DFT results

## Li4In (C2/m)
r²SCAN results
enthalpy of formation: -0.24 eV per atom

## Pt₂GdGe₂ (No. 129)
r²SCAN results
magnetic moment per atom: 0.00 Bohr magnetons per atom

## WAgCsO₄ (No. 82)
r2SCAN+rVV10 results
enthalpy of formation: -1.87 eV per atom

## Pd₂LaLi₂ (No. 139)
PBEsol, Reuss's bound at 300 K results
PBEsol Reuss bulk modulus KR at 300 K: 51 GPa

## KMgAl2P3 (P42/mmc)
r²SCAN results
mass density: 2.13 g/cm3
energy of cohesion: 3.52 eV per atom

## double perovskite ReCrCa₂O₆
r2SCAN+U results
mass density: 6.13 g/cm3
ΔE vs. competing phases: -5 meV per atom
D(EF): 0.13 per eV per atom

## CrKO₂Cl₂ (No. 2)
r²SCAN results
maximum local magnetic moment: 2.35 μB
μ_0M_s: 0.08 T
energy of the lowest non-ferromagnetic order relative to the ferromagnetic state: 0.0 meV per magnetic atom

## AlSeCl (Pmn21)
r2SCAN+rVV10 results
mass density: 3.03 g/cm3
ΔE vs. competing phases: -1 meV per atom
energy of cohesion: 3.96 eV per atom
measured: AlSeCl (monoclinic, P21/m): density = 2.43 g/cm³

## NiSn (P63/mmc)
GGA-PBE results
enthalpy of formation: -0.25 eV per atom
measured: NiSn (phase not stated): formation enthalpy = -62.7 kJ/mol (298 K)

## Lu₂O₂Te (No. 139)
r²SCAN results
volume per atom: 18.1 A^3/atom

## rubidium hexafluorozirconate (No. 164)
PBE0 results
volume per atom: 18.1 A^3/atom
measured: volume = 17.60 Å³/atom (diffraction)

## VFeCdO₅ (No. 15)
r2SCAN+U results
mass density: 4.79 g/cm3
ΔE vs. competing phases: 60 meV per atom

## Pt₂LaO₄ (No. 88)
GGA-PBEsol results
mass density: 10.91 g/cm3
D(EF): 0.64 per eV per atom

## delafossite AlAuO₂ (No. 166)
HSE results
theoretical E_gap: 1.75 eV

## Mn₂LiS₃ (No. 36)
r²SCAN results
volume per atom: 20.7 A^3/atom

## ordered Na₀.₄Li₀.₆BO₂ (No. 14), gap: HSE06, wavelength: 589, thickness: 500
an independent-particle absorption spectrum (r2SCAN, shifted to HSE06's gap) results
theoretical optical absorption edge minus bandgap: 0.26 eV
real refractive index (589 nm): 1.57
Δn(589 nm): 0.111